Simulation summary

crystal & space group & functional & remark & heat of formation [eV per atom] & observed \\
\hline
Cu2 Pt1 & I4_1/amd & r²SCAN+SOC & doubtful: it includes the strain energy of another functional's geometry & -0.15 & - \\
Ca1 O8 P2 Zr1 & C2/m & PBEsol & - & -2.90 & - \\
C1 Mo3 N5 Ta3 & P2 & OFR2 & doubtful: it includes the strain energy of another functional's geometry & -0.92 & - \\
copper cadmium germanium sulfide & I-42m & MACE-MPA-0 (machine-learned potential) & - & -0.41 & - \\
Sr3Fe2PbO9 & P-3m1 & TM & doubtful: it includes the strain energy of another functional's geometry & -1.98 & - \\
InGa5Al2N2P6 & Cm & SOGGA & doubtful: it includes the strain energy of another functional's geometry & -0.22 & - \\
As2 Ir1 La1 & R-3m & r2SCAN & - & -1.05 & - \\
Cd1 Mg2 Mn1 S2 Te2 & Cm & PBEsol & - & -0.70 & - \\
α-calcium difluoride & - & PET-MAD-S 1.6 (machine-learned potential) & - & -4.27 & formation enthalpy = -1219.6 kJ/mol, or -4.2134 eV/atom \\
C7 Sn1 & P-43m & r²SCAN-L & - & 1.30 & - \\
Mo4 Ta5 W1 & P4/mmm & r2SCAN & - & -0.18 & - \\
Ag2Cu2TeO6 & C2/m & PBEsol & not the ground state & -0.57 & - \\
Bi1 Nb1 Zr3 & C2/m & r2SCAN & - & -0.17 & - \\
Pt2 S6 Se1 Te1 Zr2 & Cm & r²SCAN+D3(BJ) & - & -1.14 & - \\
C40 chromium disilicide & - & rSCAN & doubtful: it includes the strain energy of another functional's geometry & -0.23 & formation enthalpy = -80 kJ/mol, or -0.276 eV/atom (298 K) \\
MgTe & P42/mnm & WC & doubtful: it includes the strain energy of another functional's geometry & -0.80 & MgTe (P63mc): formation enthalpy = -208 kJ/mol (powder, tabulated experimental enthalpy) \\
Ba2 Ca1 Sr1 Te4 & P2/m & PET-OMat-S (machine-learned potential) & - & -1.73 & - \\
Hg3 S4 Sn1 & I-42m & HSE06 & - & -0.16 & - \\
Ge1 In4 Sn1 Te8 & C2/m & r2SCAN & doubtful: it includes the strain energy of another functional's geometry & -0.30 & - \\
Mo5 V4 & I4/mmm & SCAN+rVV10 & doubtful: it includes the strain energy of another functional's geometry & -0.14 & - \\
Sc8Cd3Ag & C2/m & r2SCAN & - & -0.18 & - \\
Co4 Cu2 Ni1 & C2/m & PET-OMat-S (machine-learned potential) & - & 0.08 & - \\
Ag2 Al1 Ga1 Mg12 & Cmmm & PBEsol & - & -0.05 & - \\
Zr6CO2 & P-31m & LDA & doubtful: it includes the strain energy of another functional's geometry & -1.60 & - \\